DFT results

wurtzite AlN (space group P63mc) | DFT (PBEsol) (remark: without LO-TO splitting) | top zone-centre optical mode 715 cm⁻¹ [experimental value: AlN (F-43m): highest zone-centre phonon = 646 cm⁻¹ (film, infrared spectroscopic ellipsometry)]
HgZn₃S₃Se (space group P3m1) | DFT (PBE) (remark: without LO-TO splitting) | top zone-centre optical mode 315 cm⁻¹
CuPt-ordered GaAlAs₂, under 2 GPa pressure | DFT (PBEsol) (remark: without LO-TO splitting) | top zone-centre optical mode 370 cm⁻¹
MgZn₂S₂Se (space group P3m1), (0001) plane strained biaxially by +1.5% | DFT (PBE) (remark: without LO-TO splitting) | top zone-centre optical mode 338 cm⁻¹
Mg₄SSe₃ (space group R3m) | MACE-MPA-0 (machine-learned potential) (remark: without LO-TO splitting) | top zone-centre optical mode 362 cm⁻¹
half-Heusler TiCoAs (space group F-43m), at 2.5 GPa | PET-OMat-S (machine-learned potential) (remark: without LO-TO splitting) | top zone-centre optical mode 284 cm⁻¹
SnGe₂SiO₈ (space group P2/m) | rigid-ion Morse (force field) (remark: without LO-TO splitting) | top zone-centre optical mode 957 cm⁻¹
HfTiV₂O₈ (space group C222) | CHGNet 0.3.0 (machine-learned potential) (remark: without LO-TO splitting) | top zone-centre optical mode 734 cm⁻¹